DD-PBE0 predicts that a neutral Cu interstitial in CaInAlF6 (P312) (27-atom cell) (remark: doubtful) has a theoretical largest energy gap near the Fermi level of 2.855 eV. GGA-PBEsol gives Sr$_3$Ga$_3$Al$_2$ (P2$_1$/m) a cell parameter a of 4.617 Å, a cell length b of 15.37 Å and a c lattice constant of 6.075 Å. GGA-PBEsol predicts that a neutral O vacancy (4-fold site) in BaMg2As2O8 (R-3) (52-atom cell, from the pure elements) has a formation enthalpy of 2.2 eV. HSE gives SrAg$_2$Te$_2$ (001) (C2/c) (13.5 Å film) an E$_{vac}$ − E$_{VBM}$ of 5.0 eV. r2SCAN+D3(BJ) gives Se substituting for I (site 2 of 3) in Ti2BrI5 (Amm2) (1 in 20) (remark: doubtful) a cell length b of 12.38 Å, a c lattice constant of 7.014 Å and an average distance from the impurity site to the 2 nearest atoms of 2.412 Å. GGA-PBEsol predicts that Al substituting for Zn (site 2 of 5) in MgZn5Te6 (P3m1) (1 in 15) (remark: doubtful) has a total spin magnetic moment of the cell of 0.067 μ_B and a largest local spin magnetic moment μ$_{spin}$ of 0.009 μ_B. PET-MAD-S 1.6 (machine-learned potential) gives Ga$_{Pt}$ in SrPtZn (Pnma) (1 in 8) an energy of substitution of 1.4 eV. r2SCAN+SOC gives Sc$_{Sr}$ (4-fold site) in ordered Sr$_{4.5}$Ca$_{0.5}$Si$_3$ (C2/m) (1 in 18) a density of states within about 0.4 eV of the Fermi energy of 0.290 states/eV per atom. HSE gives ScTi$_4$Rh$_5$ (P4/mmm) a density of states within about 0.4 eV of the Fermi energy of 0.743 states/eV per atom. Measurements on undoped Li2ZnSnS4 (Pc) find a band gap of 2.87 eV (powder, diffuse reflectance). r2SCAN+rVV10 predicts that Pb$_{Li}$ (site 1 of 2) in wurtz-kesterite Li$_2$ZnSnS$_4$ (1 in 8) has a theoretical largest energy gap near the Fermi level of 1.389 eV and a theoretical HOMO-LUMO gap of 0.321 eV. BEEF-vdW gives Cs$_2$PdAuO$_4$ (Amm2) a density of states within about 0.2 eV of the Fermi energy of 0.748 states/eV per atom. GGA-PBEsol gives ZrTa3Si4C8 (P1) an atomic volume of 12 Å^3/atom. GGA-PBEsol gives ZrTa5Nb4 (P4/mmm) a bulk modulus of 180 GPa. GGA-PBEsol predicts that EuSnF$_7$ (100) (P2$_1$) (11.8 Å film) has an E$_{vac}$ − E$_{VBM}$ of 8.4 eV. r2SCAN+D3(BJ)-ATM predicts that a neutral Zn vacancy in LiZn2AlO4 (I-42m) (40-atom cell, from the pure elements) has a formation enthalpy of 6.8 eV. HSE predicts that CsK$_2$Li$_3$Se$_3$O$_{12}$ (Imm2) has a theoretical band gap of 6.0 eV. r2SCAN+rVV10 gives Zr$_3$NbN$_4$ (11$\bar{2}$0) (R$\bar{3}$m) (6.4 Å film) a density of states within about 0.2 eV of the Fermi energy of 0.496 states/eV per atom. GGA-PBEsol predicts that NiPd2Si4 (C2/m) has an atomic volume of 14 Å^3/atom. DSH gives Rb2CaZn2Se4 (C2/m) a theoretical largest energy gap near the Fermi level of 3.671 eV and a theoretical HOMO-LUMO gap of 3.671 eV. HSE gives CaB$_2$C$_2$ (100) (I4/mcm) (10.7 Å film) a γ$_{surf}$ of 2.4 J m-2. SevenNet-0 (machine-learned potential) predicts that Cs$_2$CuAgCrTe$_4$ (Cm) has a Hill shear modulus of 7.87 GPa, an E$_{VRH}$ of 21.12 GPa, a highest phonon frequency at q = 0 for the cell used in the calculation of 187.2 1/cm, a mixing enthalpy with respect to C2/m Cs$_2$Cu$_2$CrTe$_4$ and C2/m Cs$_2$Ag$_2$CrTe$_4$ of 8.814 meV/atom, a Poisson's ratio (Voigt–Reuss–Hill average) of 0.343 and an aggregate compressional wave velocity V$_P$ of 2.411 km/s. GGA-PBEsol predicts that Cl$_{P}$ in SrGaP (Pnma) (1 in 8) has an energy of substitution of -0.5 eV. LDA predicts that ordered Sc$_{0.75}$Al$_{0.25}$N (P2/m) has a theoretical HOMO-LUMO gap of 0.126 eV. r²SCAN predicts that Sn$_2$Ge$_7$Si$_3$ (Cm) has a cell parameter a of 15.15 Å, a cell length b of 4.059 Å, a c lattice constant of 9.716 Å and a β angle of the conventional unit cell of 105.9 deg.